DFT results

Cu15Mg8NiO32 in C2/m; r²SCAN+U (remark: the magnetic order is undecided); magnetic moment per atom 0.02 Bohr magnetons per atom
Ga1 Pd1 Zr4 in I422; r2SCAN meta-GGA; calculated density 7.41 g cm⁻³; energy above the convex hull of competing phases 23 meV per atom; cohesive energy of the solid 5.44 eV/atom; total density of states (TDOS) at E_F 1.01 per eV per atom
Au1 Sb1 Sr2 in Fm-3m; r²SCAN+rVV10; shear modulus G 26 GPa; Young's modulus 64 GPa
K2 S2 Te1 Ti1 in Cmcm; r²SCAN+rVV10; average volume per atom 28.2 Å3/atom
Ag1 La3 S7 Si1 in P63, (10-10) slab; r²SCAN+rVV10; valence band maximum below the vacuum level 5.63 eV
Ag1 Ca2 F8 La1 in I4/mmm; HSE06 hybrid DFT; computed electronic band gap 5.55 eV
Al1 C2 Nb3 in P63/mmc, antimony dissolved at low concentration; r2SCAN meta-GGA; heat of solution of antimony on the aluminum sublattice 0.10 eV; heat of solution of antimony on the aluminum sublattice at the solubility limit 0.37 eV; volume change per Sb atom substituting for Al 2.8 Å^3
L12 Cu3Ag in Pm-3m, (1 1 1) slab; RPBE; surface formation energy 0.89 J/m^2
N2 Zr3 in Immm, (1 0 3) slab; r²SCAN+rVV10; surface formation energy 1.87 J/m^2
HfZr2N in C2221; r2SCAN meta-GGA; average volume per atom 18.0 Å3/atom
Dy2 Mg1 O6 Ti1 in P21/c; r²SCAN0 (remark: 4f levels left out); computed electronic band gap 6.18 eV
Mg2 Zn3 in Cmce; r2SCAN meta-GGA; bulk modulus K 64 GPa
In2 O6 Sn1 Zn1 in R3, (0001) slab; r²SCAN+rVV10; surface formation energy 1.51 J/m^2
Cu2 O2 Pb1 in C2/c; HSE06 hybrid DFT; computed lowest direct bandgap 1.91 eV; computed fundamental gap including spin–orbit effects 1.72 eV; calculated density 7.83 g cm⁻³; energy above the convex hull of competing phases 0 meV per atom [expt.: band gap 1.7 eV (powder, optical measurement)]
Hf5 N1 Si3 in P63/mcm, (0001) slab; r2SCAN meta-GGA; surface formation energy 2.25 J/m^2
Bi5 La4 Th1 in I4/m; r²SCAN+rVV10; shear modulus G 32 GPa; Young's modulus 82 GPa